Calculated properties

HSE12 run on Mn2Fe4Al3In3 (I4/mmm) (remark: doubtful: it relaxed to a cell whose proportions differ from the given one's by over 8%) finished: computed band gap = 0.00 eV
HSE06 run on Rh2Sb (P63/mmc) finished: density of states within about 0.2 eV of the Fermi level = 0.439 states/eV per atom
MACE-MPA-0+D3(BJ) (machine-learned potential) run on La2AlSbTe6 (Cm) finished: lowest optical phonon at the zone centre (negative if imaginary) = -31.57 cm⁻¹
r2SCAN run on SrRhSi3 (I4mm) finished: density = 5.040 g/cm³, mean distance to the nearest neighbour = 2.553 Å, lattice constant a = 4.257 Å, lattice constant c = 9.991 Å, mean distance from the Rh site to its 5 nearest neighbours = 2.398 Å
optB88-vdW run on tungstenite (WS2) (P63/mmc), +6.75% [0001]/[1-100] shear strain (remark: without LO-TO splitting) finished: top optical phonon = 432 cm⁻¹ [observed: unstrained WS2 (P63/mmc): highest zone-centre phonon 438.3 cm⁻¹ (powder, 300 K, infrared reflectance)]
HSE12 run on SrAgO2 (Cmmm) (remark: doubtful) finished: computed band gap = 0.41 eV
MACE-MPA-0 (machine-learned potential) run on Zr4Ta4CuAu3 (I4mm) finished: bulk modulus = 144 GPa
PET-OMat-S (machine-learned potential) run on Al2PSb (C2/m) finished: volume = 19.8 Å³ per atom